DFT results

PBEsol gives Y3SbS2 [Immm, No. 71] a V/N of 23 Å³/atom.

PET-OMAD-S+D3(BJ) (machine-learned potential) gives monoclinic gallium sesquiselenide (+1.6% equibiaxial strain in (001)) a V/N of 24 Å³/atom. Experiment gives unstrained Ga2Se3 (Cc) a volume of 24.56 Å³/atom (diffraction).

PET-OMat-S (machine-learned potential) predicts that Cd2OTe [I-42d, No. 122] (+3% equibiaxial strain in (001)) has a V/N of 25 Å³/atom.

GFN1-xTB (tight binding) predicts that 3R-WS2 [R3m] (+1.5% biaxial strain in the (0001) plane) (remark: doubtful: it relaxed to a cell whose proportions differ from the given one's by over 8%) has a V/N of 17 Å³/atom. Experimentally, unstrained WS2 (R3m) has a volume of 17.74 Å³/atom (diffraction).

PBEsol predicts that AcSBr [P4/nmm, No. 129] (uniaxially strained by -2.4% along [001]) has a V/N of 30 Å³/atom.

LDA gives Sn2ZrS4Se2 [P3m1, No. 156] a V/N of 22 Å³/atom.

r2SCAN predicts that Sn2CGe [P63mc, No. 186] has a V/N of 22 Å³/atom.

MACE-MPA-0 (machine-learned potential) gives NiAuAgIn [I-4m2] a V/N of 17 Å³/atom.

TPSS predicts that HIrS2 [R3m, No. 160] has a V/N of 17 Å³/atom.

r²SCAN+SOC predicts that MoSi2-type Ti2Zn has a V/N of 16 Å³/atom.

r²SCAN+rVV10 predicts that VWS2Te2 [P3m1, No. 156] has a V/N of 22 Å³/atom.

HSE06 predicts that Ag2POF5 [Imm2] has a V/N of 17 Å³/atom.